Computed values

Formula; Space group; Case; observed; Method; Remark; Result
NbTaC; P2/m, No. 10; +1% equibiaxial strain in (001), other strain components zero; -; GGA-PBE; -; calculated energy band gap 0.00 eV
Nb2VHfN4; P2/m, No. 10; -; -; SevenNet-0 (machine-learned potential); -; wavenumber of the lowest-lying optical phonon at the Brillouin zone centre (negative if imaginary) -125.8 cm-1
SnIn5AuCo; P4mm, No. 99; under 1.5 GPa; -; r²SCAN; -; "average DOS within approximately ±0.2 eV of the Fermi level 0.452 states/eV per atom; spin polarization near the Fermi level -14.49 %; largest atomic spin magnetic moment 0.970 μ_B"
Ca2ZnN2; I4/mmm; -; volume 16.26 Å³/atom (diffraction); PET-OMAD-S (machine-learned potential); -; mean atomic volume 15.6 Å³ per atom
CoIrPt2CuAl5; Pm; -; -; SevenNet-0 (machine-learned potential); -; compression modulus 152 GPa
Zr3Si3P8; P-6, No. 174; under 20 GPa; -; GGA-PBEsol; -; average DOS within approximately ±0.4 eV of the Fermi level 0.360 states/eV per atom
PtPd4Fe5; P4/mmm, No. 123; -; -; GGA-PBEsol; -; "average DOS within approximately ±0.2 eV of the Fermi level 0.637 states/eV per atom; spin polarization near the Fermi level -52.71 %; largest atomic spin magnetic moment 2.939 μ_B"
ordered KTa0.5Nb0.5O3; P4/mmm, No. 123; -; -; MACE-MPA-0+D3(BJ) (machine-learned potential); -; mean atomic volume 13.0 Å³ per atom
SnSeTe; P3m1, No. 156; constrained to the ZrSeTe lattice; -; PBE+D3(BJ); -; "average nearest-neighbor distance ⟨dNN⟩ 2.807 Å; Sn-site bond length averaged over the 6 nearest neighbours 2.843 Å"
Ga6Cr2Ti; C222, No. 21; -; -; SevenNet-l3i5 (machine-learned potential); -; ΔHf -0.17 eV atom⁻¹
Pt2VSi3; Pmc2_1, No. 26; (001) in-plane biaxial strain of +1.2%; -; r²SCAN; -; mean atomic volume 14.5 Å³ per atom
2H graphite (C); -; (0001) in-plane biaxial strain of -1%; unstrained C (graphite, P63/mmc): highest zone-centre phonon 1588 cm⁻¹ (E2u intralayer mode, IR active, infrared reflectance); GFN1-xTB (tight binding); without LO-TO splitting; ω_max(Γ) 1569 cm-1